## SnO in Pbcm, orthorhombic
HSE06@PBE results
computed smallest direct gap: 2.585 eV
observed: SnO (P4/nmm): smallest direct gap = 2.5 eV

## Co4V3TiSi4 in Pm, monoclinic
DFT-r2SCAN results
density of states within about 0.4 eV of the Fermi energy: 0.654 states/eV per atom

## GaAlBiScO6 in R3, rhombohedral
DFT-PBEsol results
ΔEf: -2.44 eV/atom

## SnPbO3 in Cmcm, orthorhombic, neutral Pb on the Sn site (Pb_Sn), 30-atom cell, from the pure elements
MACE-MPA-0+D3(BJ) (machine-learned potential) results
energy of formation: 2.40 eV

## ZnCdSSe in Pmm2, orthorhombic
DFT-PBE results
a-axis lattice constant: 4.069 angstrom
unit-cell parameter b: 4.116 angstrom
c: 5.872 angstrom

## anatase-type SnO2 in I41/amd, tetragonal
DFT-PBE results
a-axis lattice constant: 4.053 angstrom
c: 10.36 angstrom
mass per unit volume: 5.882 g/cc
average nearest-neighbor distance: 2.085 angstrom
average distance d_avg from Sn to the 6 nearest atoms: 2.089 angstrom
observed: SnO2 (cassiterite, P42/mnm): density = 7 g/cm³ (synthetic)

## LiZnPTeSe3 in P1
rev-vdW-DF2 results
effective mass of electrons: 0.84 mₑ

## TiAlHf2C4 in Pmmm, orthorhombic, neutral Hf vacancy (V_Hf), 32-atom cell
DFT (LDA) results
density of states within about 0.4 eV of the Fermi energy: 0.348 states/eV per atom

## ZrSiO in P4/nmm, tetragonal, neutral Zr vacancy (V_Zr), 24-atom cell
DFT-r2SCAN results
density of states within about 0.4 eV of the Fermi energy: 0.161 states/eV per atom

## ZnCdO2(11-20) slab in R3m, rhombohedral, 5.0 Å film
SevenNet-0 (machine-learned potential) results
surface energy: 0.65 J m⁻²

## CuLaOS in P4/nmm, tetragonal, As dopant on a S site (As_S), 25% As
DFT-r2SCAN results
computed largest Eg near the Fermi energy: 1.769 eV
computed highest occupied to lowest unoccupied eigenvalue gap: 0.000 eV
observed: undoped CuLaOS (tetragonal layered CuLaOS-type, P4/nmm): band gap = 3.14 eV (powder, optical absorption edge)

## PtHfS4 in P2/m, monoclinic, nanosheet, 1 layer
PBE+D3(BJ) results
remark: doubtful: the cell's symmetry or starting geometry may have kept it from a lower structure
effective mass of electrons: 0.38 mₑ

## PbSbO2Br in I4mm, (100) surface, 7.9 Å film
RPBE results
ionization energy: 5.39 eV

## Na6SbBi(11-20) slab in P-6m2, hexagonal, 10.7 Å film
DFT-PBEsol results
ionization energy: 3.45 eV

## In2PBr in Pmn21, orthorhombic, nanosheet, 1 layer
PBE+D3(BJ) results
ΔEf: -0.29 eV/atom

## TiReS4, sheet, under -0.75% of biaxial strain in its plane
DFT-PBEsol results
work function Φ: 5.79 eV

## zinc-blende AlP(110) slab in F-43m, cubic, 5.8 Å film
DFT-PBEsol results
surface energy: 1.06 J m⁻²

## GaAgAsBr(010) slab in Cc, monoclinic, 4.2 Å film
SevenNet-0 (machine-learned potential) results
surface energy: 0.09 J m⁻²

## Ge3Si3N8 in Cc, In substituting for Ge (site 2 of 3), 1 in 6
DFT-HSE06 results
remark: doubtful
net μ_spin per cell: 1 μB

## Ag2Na2TeSe in P4mm, tetragonal
DFT-PBEsol results
elastic constant C44: 13.91 GPa

## Al2Ga4As5P in P1, triclinic
DFT-r2SCAN results
average distance d_avg from As to the 4 nearest atoms: 2.452 angstrom

## ilmenite TiNiO3 in R-3, rhombohedral
LDA+U results
remark: not the ground state
computed largest Eg near the Fermi energy: 2.641 eV
computed highest occupied to lowest unoccupied eigenvalue gap: 2.641 eV

## epsilon-HfH2, neutral Hf vacancy (V_Hf), 48-atom cell, H-rich
rSCAN results
remark: doubtful: it includes the strain energy of another functional's geometry
energy of formation: -0.07 eV

## cubic SrCl2, neutral H interstitial defect (H_i), 24-atom cell, Sr-rich
PBE+D3 results
energy of formation: 1.94 eV